Simulation summary

As measured, the (110) surface of Rh (Fm-3m) has a work function of 4.8 eV ((110) face). We ran GGA-PBEsol on the (110) surface of Rh in Fm-3m (unreconstructed) (remark: not checked against measurements) and found that its work function is 4.69 eV.